A15 V3Ir (Pm-3n), -3% uniaxial strain along [001] by HSE => V/N 13.0 Å3/atom; vs experimental value: unstrained V3Ir (Pm-3n): volume = 13.70 Å³/atom (diffraction)
HfZrAg (I4mm) by r²SCAN => V/N 20.9 Å3/atom
BeZnGe2N4 (I-4) by PET-OMat-S (machine-learned potential) => V/N 10.5 Å3/atom
TiNbSi2 (Immm) by GGA-PBEsol => V/N 14.9 Å3/atom